With TPSS, we obtain for ordered KAl$_{0.5}$In$_{0.5}$Sb [Cm] (3/3 SL) (remark: doubtful: it includes the strain energy of another functional's geometry) a formation energy of -0.31 eV per atom. With DFT-r2SCAN, we obtain for MgZnSn2Sb4 [I-4] (1 + 1 superlattice) a volume of 33.1 Å³ per atom. Calculations on HgBeGe$_{2}$As$_{4}$ [I$\bar{4}$] with DFT-r2SCAN yield a formation energy of -0.09 eV per atom. With DFT-PBEsol, we obtain for ordered Mg$_{2}$Zn$_{0.5}$Hg$_{0.5}$As$_{2}$ [P3m1] (2/2 SL) a computed band gap of 0.00 eV. Calculations on Al$_{3}$Rh$_{2}$Ir [P4/mmm] with DFT-r2SCAN yield a density of 9.991 g/cm³, a mean distance to the nearest neighbour of 2.579 Å, a lattice constant a of 2.981 Å, a lattice constant c of 8.956 Å and a mean distance from Al to its 8 nearest neighbours of 2.583 Å. With DFT-PBEsol, we obtain for BaEuZn4Si3Ge [Amm2] (1 + 1 superlattice) a formation energy of -0.39 eV per atom. Calculations on Sn$_{2}$Pu [P6/mmm] with PET-OMat-S (machine-learned potential) yield an elastic constant C11 of 60.37 GPa, an elastic constant C12 of 63.21 GPa, an elastic constant C13 of 35.62 GPa, an elastic constant C33 of 47.63 GPa, an elastic constant C44 of 18.74 GPa and a highest zone-centre vibration of the computed cell of 113.8 cm⁻¹. Calculations on CdAgCuAuSc$_{4}$ [R$\bar{3}$m] (2/2 SL) with DFT-PBEsol yield a volume of 19.0 Å³ per atom. Calculations on an atomically thin sheet of NbS$_{2}$H (bilayer, 180° twist, S on top of Nb) with HSE03 yield a computed smallest direct gap of 2.834 eV. Calculations on Ru$_{2}$V$_{5}$Ta$_{5}$ [Pmmm] (1/1 SL) with r2SCAN+SOC yield a density of states within about 0.4 eV of the Fermi level of 0.927 states/eV per atom. With DFT-r2SCAN, we obtain for Al2S2Te [I41md] a hole mass (harmonic mean over directions) of 1.757 m_e and a median energy of the optical transitions of 6.305 eV. With vdW-DF3-opt2, we obtain for BiIn$_{8}$Sb [P$\bar{3}$m1] (1/1 SL) (remark: doubtful: differences from other cells or methods may come from unequal k-meshes, smearings or other settings) a density of states within about 0.4 eV of the Fermi level of 0.482 states/eV per atom. Calculations on Ga$_{2}$Pt$_{4}$VZr [P$\bar{3}$m1] (2/2 SL) with DFT-HSE06 yield a computed band gap of 0.00 eV. With BEEF-vdW, we obtain for Cu$_{2}$Al$_{2}$Rh [P4/n] (2/2 SL) a formation energy of -0.41 eV per atom. With DFT-PBEsol, we obtain for RhNiCs$_{2}$S$_{4}$ [P2/c] (2/2 SL) a formation energy of -0.66 eV per atom. With DFT-PBEsol, we obtain for Ce$_{3}$CaSe$_{2}$S$_{2}$ [Pmm2] (2/2 SL) a density of states within about 0.4 eV of the Fermi level of 3.010 states/eV per atom, a spin polarisation near the Fermi level of 54.39 % and a largest spin moment on one atom of 0.790 μB. Calculations on Mg$_{2}$CaSb$_{2}$ [I4/mmm] with DFT-r2SCAN (remark: doubtful: the gap is so narrow that the bands may be inverted) yield a mean electron effective mass of 0.34 electron masses. With HSE12s+SOC, we obtain for Hf2Ti2In2AlGa [Pmm2] (2 + 2 superlattice) a computed band gap of 0.00 eV. Calculations on NiPtO4 [P-3m1] (1 + 1 superlattice) with DFT-r2SCAN yield a mean electron effective mass of 1.16 electron masses. Calculations on ZrCeSr$_{2}$N$_{4}$ [P2/c] (2/2 SL) with DFT-HSE06 yield a hole mass (harmonic mean over directions) of 0.727 m_e. Calculations on Zn$_{5}$CdSe$_{3}$S$_{3}$ [R3] (1/1 SL) with DFT-HSE06 yield a computed band gap of 2.34 eV. Calculations on SrNa$_{2}$S$_{2}$ [P$\bar{3}$m1] with DFT-r2SCAN yield a mean electron effective mass of 0.30 electron masses. With DFT-PBEsol, we obtain for InSn [P-3m1] (2 + 2 superlattice) a density of states within about 0.4 eV of the Fermi level of 0.523 states/eV per atom. Calculations on wurtzite GaP [P6$_{3}$mc] with DFT-HSE06 yield a computed band gap of 2.14 eV. Experimentally, GaP (P63mc) has a band gap of 2.19 eV (nanostructure, film, 10 K, photoluminescence excitation).